ordered In0.5Al0.5Sb [#160], +0.75% biaxial strain parallel to (0001) by PBEsol => volume 32.0 Å³ per atom
V4Fe3Co3Al2 [#139] by r2SCAN (remark: doubtful) => volume 11.8 Å³ per atom
scandium iodide [#148], +3% biaxial strain parallel to (0001) by LDA => volume 36.4 Å³ per atom
YPd3Al2 [#191] by HSE06 => volume 17.5 Å³ per atom
Si7C [#38] by PBEsol => volume 17.3 Å³ per atom
HfSeH2 [#160] by PET-OMAD-S (machine-learned potential) => volume 11.6 Å³ per atom
PtRuCuAl [#131] by PBEsol => volume 13.1 Å³ per atom
InGaB2Sb4 [Amm2] by PET-MAD-S 1.6 (machine-learned potential) => volume 24.4 Å³ per atom
Ba2SbBr [#166] by SevenNet-0 (machine-learned potential) => volume 41.6 Å³ per atom
MgZrN2 [#166], +1% biaxial strain parallel to (0001) by PBEsol => volume 11.5 Å³ per atom
Si4GeC3 [#215], -1.6% biaxial strain parallel to (001) by r²SCAN+D3(BJ) => volume 12.3 Å³ per atom
merenskyite (palladium ditelluride) by PBEsol => volume 23.9 Å³ per atom [observed: volume 23.90 Å³/atom (113 K, diffraction)]
Ca2Cd3Se4Te [#8], [100] axis strained uniaxially by +1.5% by r2SCAN => volume 25.6 Å³ per atom
RuCu4Al5 [#83] by OFR2 => volume 12.9 Å³ per atom
Si4GeSn3 [Cm], -1% uniaxial strain along [100] by PBEsol => volume 25.2 Å³ per atom
PdTeSe [#156] by r2SCAN => volume 22.5 Å³ per atom
In3TiAl2Sb6 [#25] by N12 => volume 31.9 Å³ per atom
Sc4PAs3 [Cmmm], +1.5% uniaxial strain along [010] by HSE06 => volume 20.2 Å³ per atom
Mo2RuCu [#65] by r²SCAN+D3(BJ) => volume 13.9 Å³ per atom
CdHgZn2Se4 [P3m1] by AM05 => volume 25.7 Å³ per atom
PbZn3Se2Te2 [#6] by BEEF-vdW => volume 30.2 Å³ per atom
RbAgS [#187] by r²SCANh => volume 27.1 Å³ per atom
InGa2P2Sb [#44], [010] axis strained uniaxially by -1.5% by HSE06 => volume 24.6 Å³ per atom
HfAlB4 [#191], (2+2) SL by r²SCAN+SOC => volume 9.2 Å³ per atom
HfSe2IBr [#5] by r²SCAN+D3(BJ)-ATM => volume 30.5 Å³ per atom
CdMnTe2 [#25] by HSE06 (remark: not the ground state) => volume 34.1 Å³ per atom
SrHgF4 [#123] by BLYP => volume 15.9 Å³ per atom
hafnium oxide [#137], at 5 gigapascals by LDA => volume 10.4 Å³ per atom [observed: HfO2 (P21/c) at ambient pressure: volume 11.53 Å³/atom (diffraction)]
copper(III) fluoride [#182], -2% biaxial strain parallel to (10-10) by BLYP+D3(BJ) => volume 10.9 Å³ per atom
stannite copper cadmium tin sulfide by r2SCAN => volume 21.2 Å³ per atom
MgCa4O5 [#87] by PBEsol => volume 12.8 Å³ per atom
Hf2NS [P63/mmc] by revTPSS => volume 14.2 Å³ per atom